Computed values

With DFT (r2SCAN), we obtain for hcp Sc a volume of 25.0 Å³/atom. Experiment gives Sc (P63/mmc) a volume of 24.97 Å³/atom (diffraction).

Calculations on α-Ta2C (P-3m1) (no spin) with DFT (r2SCAN) yield a density of 15.01 g/cm³, a cohesive energy of 8.49 eV/atom and a states at Fermi level of 0.209 per eV per atom. Measurements on Ta2C (P-3m1) find a density of 15.04 g/cm³ (X-ray). Measurements on Ta2C (hexagonal) find a cohesive energy of 8.58 eV per atom (atomization energy from thermochemical data at 298 K).

Calculations on CeZr11O24 (P1) with hybrid DFT (HSE06) yield a calculated band gap of 3.91 eV.

With DFT (r2SCAN), we obtain for BaLa2O4 (311) (Fd-3m) a surface energy of 0.83 J/m2.

With SCAN, we obtain for SrHfO3 (Pnma) an energy of formation of -3.64 eV/atom. Experiment gives SrHfO3 (Pnma) a formation enthalpy of -1784 kJ/mol (298 K, Kubaschewski's thermochemical tables).

Calculations on Fe2Pt3Al (Cmmm) with DFT (r2SCAN) yield a net moment of 1.19 μB/atom.

With DFT (r2SCAN), we obtain for Sc5TiN6 (C2/m) a density of 4.50 g/cm³, an energy above competing phases of -3 meV/atom, a cohesive energy of 6.60 eV/atom and a states at Fermi level of 0.14 per eV per atom.

With DFT (r2SCAN), we obtain for Fe7Ni (Im-3m) a net moment of 2.46 μB/atom.